We ran SevenNet-l3i5 (machine-learned potential) on GaAl2PAs2(11-20) surface [P3m1] (5.9 Å film) and found that its surface energy σ is 0.73 J m-2.
We ran r2SCAN+D3(BJ) on an atomically thin sheet of Bi2Sb2SeTe5 [Pm] (1 layer) and found that its heat of formation is -0.16 eV atom⁻¹.
We ran r2SCAN on ZrMoN2(11-20) surface [P-6m2] (8.9 Å film) and found that its surface energy σ is 1.77 J m-2.
When SnGeN2 [Ima2] is calculated with HSE06@PBE, the calculated direct band gap is 2.005 eV.
We ran PBE+D3(BJ) on an atomically thin sheet of BiSb5Te9 [Cm] (1 layer) and found that its calculated direct band gap is 0.942 eV.
When w-BN is calculated with PBE, the mean atomic volume is 6.0 Å³ per atom. Experiment gives BN (F-43m) a volume of 5.91 Å³/atom (diffraction).
We ran PBE on the (11-20) surface of Ti2NBr [P-6m2] (6.2 Å film) and found that its ⟨dNN⟩ is 2.181 Å, its film thickness t from the outermost nuclear positions is 6.073 Å and its shortest interatomic distance is 1.960 Å.
We ran PBE on GaP(0001) surface [R-3m] (6.3 Å film) and found that its electron affinity is 2.95 eV. Measurements on GaP (cubic, F-43m) find an electron affinity of 4 eV.
We ran r2SCAN on the (110) surface of tetragonal LaC2 [I4/mmm] (11.2 Å film) (remark: doubtful: it includes the strain energy of another functional's geometry) and found that its surface energy σ is 0.66 J m-2.
When ZnSn3O4 [I4mm] is calculated with GLLB-SC, the electron effective mass m* is 0.36 m_0.
When the (11-20) surface of InGaAlAs3 [P3m1] (8.2 Å film) is calculated with PBEsol, the ionization potential (IP) is 5.11 eV.
When Ruddlesden-Popper Ba2ZrS4(100) surface (4.9 Å film) is calculated with HSE06@PBE, the calculated energy gap is 2.89 eV.
We ran PBE on the (110) surface of V [Im-3m] (12.7 Å film) and found that its work function φ is 4.75 eV. Experimentally, V (Im-3m) has a work function of 4.3 eV (bulk).
We ran PBE+D3(BJ) on a sheet of WMoSe3Te [Pmn21] (1 layer) (remark: doubtful) and found that its electron affinity is 3.91 eV.
When In2GaAl2As5(11-20) surface [R3m] (8.3 Å film) is calculated with PET-OMAD-S+D3(BJ) (machine-learned potential), the surface energy σ is 0.85 J m-2.
We ran HSE06@PBE on SnGeTe2(010) surface [Cm] (6.4 Å film) and found that its ionization potential (IP) is 4.65 eV.
When neutral interstitial C in ZrNbC2 [R-3m] (28-atom cell) is calculated with PBEsol, the N(E) within ~0.4 eV of EF is 0.273 states/eV per atom.
We ran r2SCAN on ZrLi(100) surface [P4/nmm] (6.0 Å film) (remark: doubtful: it includes the strain energy of another functional's geometry) and found that its surface energy σ is 1.18 J m-2.
We ran HSEsol on the (001) facet of rutile (TiO2) (4.5 Å film) and found that its calculated direct band gap is 2.980 eV. In experiments on bulk TiO2 (rutile, P42/mnm), the smallest direct gap is 3.2 eV.
When Bi3TeSe2 [P3m1] is calculated with r2SCAN+D3(BJ), the heat of formation is -0.33 eV atom⁻¹.
We ran r2SCAN on the (100) surface of Mn2Fe2Co [C2/m] (11.5 Å film) and found that its total magnetic moment per atom is 2.40 Bohr magnetons per atom.
When IrRhNiAl3 [P4mm] is calculated with PET-OMat-S (machine-learned potential), the heat of formation is -0.89 eV atom⁻¹.
When the (100) surface of MnP-type PdSi [Pnma] (11.1 Å film) is calculated with PBEsol, the work function φ is 4.88 eV.
When CsICl2(10-10) surface [R-3m] (7.2 Å film) is calculated with LDA (remark: doubtful: it includes the strain energy of another functional's geometry), the surface energy σ is 0.17 J m-2.
When CsTlSnCl6 [F-43m] is calculated with WC, the heat of formation is -1.30 eV atom⁻¹.
When an atomically thin sheet of NbS2Cl2 [C2/m] (2 layers) is calculated with optB88-vdW, the ionization potential (IP) is 5.60 eV.
We ran RPBE on MgZn3O4(010) surface [Cm] (4.9 Å film) (remark: doubtful: it includes the strain energy of another functional's geometry) and found that its surface energy σ is 1.15 J m-2.
We ran PBEsol on GaAlN2 [R-3m] and found that its a-axis length is 2.924 Å, its lattice parameter c is 14.33 Å, its density is 5.856 g cm⁻³, its ⟨dNN⟩ is 2.054 Å and its mean interatomic distance between gallium and its 6 nearest neighbouring atoms is 2.096 Å.
When Mg2Zn5O7 [R3m] is calculated with PBE, the a-axis length is 3.271 Å and the lattice parameter c is 55.87 Å.
We ran PBE on Co substituting for Ni in half-Heusler TiNiSi (12.5% Co) and found that its calculated maximum bandgap in the neighbourhood of the Fermi energy is 0.809 eV and its calculated occupied-unoccupied gap is 0.000 eV.
When O substituting for N in Sr2NCl [R-3m] (25% O) is calculated with PBE, the a-axis length is 3.894 Å, the lattice parameter c is 21.09 Å, the mean dopant–neighbour distance over the 6 closest atoms is 2.654 Å and the lattice volume change on a per-atom basis is -2.140 %.
When HfPbSi2O8 [Cmm2] is calculated with SevenNet-l3i5 (machine-learned potential), the mean atomic volume is 10.6 Å³ per atom.